Benchmark for Cs3NdMo3O12 (Pnma)

### Volume
| source | value | notes |
|---|---|---|
| r2SCAN | 20.16 Å³/atom | calculated |
| experiment | 19.86 Å³/atom | diffraction |